Simulation summary

## Cs2GeI6 (space group Fm-3m)
HSE06+D3(BJ) results
calculated band gap: 0.0 eV

## HfTiO4 (space group P2/c)
PBE0 results
calculated band gap: 5.1 eV
experiment: HfTiO4 (orthorhombic, Pbcn): optical gap = 3.42 eV (nanostructure, nanocrystalline sputtered film, allowed indirect transition, optical transmission)

## AuCu3-type LuGa3, (111) face, slab thickness = 12.2 Å
PBE results
calculated band gap: 0.0 eV
experiment: bulk LuGa3 (Pm-3m): band gap = 0 eV (a metal, no gap)

## Be3ZnSTeSe2 (space group Cm), (010) face, slab thickness = 3.8 Å
PBEsol results
calculated band gap: 1.7 eV

## Al6As5P (space group P31m), (10-10) surface, 6.0 Å film
WC results
calculated band gap: 1.0 eV

## Ga6AsP3Sb2 (space group P1)
HSE06@PBE results
calculated band gap: 1.3 eV

## lime (CaO)
PBE0@PBE results
calculated band gap: 6.4 eV
experiment: band gap = 7.0 eV (NaCl type, approximate value)

## InGaAlN3 (space group P21)
PBEsol+D3 results
calculated band gap: 1.7 eV

## ordered AlP0.5As0.5 (space group R3m), (11-20) face, slab thickness = 9.9 Å
HSE06@PBE results
calculated band gap: 1.5 eV

## orthorhombic GeSe, isolated sheet, 1L nanosheet
HSE03 results
calculated band gap: 1.4 eV
experiment: GeSe (Pnma): band gap = 1.26 eV (nanostructure, 4 layers, diffuse reflectance)

## cubic antiperovskite Ca3SnO
PBEsol results
calculated band gap: 0.0 eV

## TiMo2S4 (space group C2/m), (010) face, slab thickness = 4.7 Å
LDA results
calculated band gap: 0.0 eV

## TaW6 (space group Fmmm)
r²SCAN results
calculated band gap: 0.0 eV

## hexagonal Na3Sb
B3LYP results
calculated band gap: 1.6 eV
experiment: band gap = 1.1 eV (hexagonal, Na3As type, n-type)

## InAs, (110) slab, approx. thickness 9 Å, N instead of the outermost As
HSE06@PBE results
remark: doubtful: the gap is so narrow that the bands may be crossed or inverted
calculated band gap: 0.0 eV

## alpha-GeTe, (11-20) face, slab thickness = 6.2 Å
SCAN results
calculated band gap: 0.5 eV
experiment: bulk GeTe (R3m): optical gap = 0.5 eV

## ZnSnO3 (space group C2/m), (001) face, slab thickness = 6.0 Å
HSE06@PBE results
calculated band gap: 3.3 eV
experiment: ZnSnO3 (phase not stated): band gap = 3.5 eV (1e+20 carriers per cm³)

## SnGe2 (space group P3m1), (11-20) surface, 8.6 Å film, hydrogen-capped
PBEsol results
calculated band gap: 0.7 eV

## In2GaAlSb4 (space group Cm)
vdW-DF-C09 results
calculated band gap: 0.0 eV

## zinc-blende BP, (110) face, slab thickness = 11.3 Å
WC results
calculated band gap: 0.2 eV
experiment: bulk BP (F-43m): band gap = 2.0 eV (300 K)

## As2SSe2 (space group Cm), isolated sheet, N = 2 layers
r2SCAN+D3(BJ) results
calculated band gap: 1.0 eV
experiment: bulk As2SSe2 (amorphous): optical gap = 1.62 eV (298 K, photon energy where absorption coefficient is about 8 cm-1, optical transmission)

## Mg2Ge, (111) slab, approx. thickness 11 Å, Be instead of the outermost Mg
PBE0@PBE results
calculated band gap: 1.4 eV

## Ga5P2As3 (space group R3m)
LDA results
calculated band gap: 0.3 eV
experiment: GaAs0.6P0.4 (alloy, F-43m): band gap = 1.91 eV (300 K)

## TiAsI (space group P3m1)
HSEsol results
calculated band gap: 1.3 eV

## CdSb (space group Pbca), (001) face, slab thickness = 8.7 Å
PBE results
calculated band gap: 0.7 eV
experiment: bulk CdSb (Pbca): band gap = 0.45 eV (298 K)

## In2Al2AsSb3 (space group Pm)
PBE results
calculated band gap: 0.0 eV

## Pd2Pt4Ge3 (space group Amm2), (010) face, slab thickness = 17.3 Å
PBE results
calculated band gap: 0.0 eV

## reidite (ZrSiO4), (001) face, slab thickness = 7.8 Å
HSE06@PBE results
calculated band gap: 6.2 eV
experiment: bulk ZrSiO4 (I41/amd): band gap = 7.1 eV (estimate from synchrotron-excited luminescence spectra)

## Cs2ScAsSe (space group P-6m2)
PBE0 results
calculated band gap: 0.8 eV

## wurtzite ZnTe, (10-10) face, slab thickness = 14.8 Å
PBE0@PBE results
calculated band gap: 3.2 eV
experiment: ZnTe (P63mc): band gap = 2.3 eV (nanostructure, micro-photoluminescence of single nanowires at room temperature)

## K2RhF6, (10-10) slab, approx. thickness 10 Å, Na instead of the outermost K
AM05 results
calculated band gap: 0.0 eV

## GeO (space group P4/nmm), isolated sheet, N = 2 layers
HSE06@PBE results
calculated band gap: 2.3 eV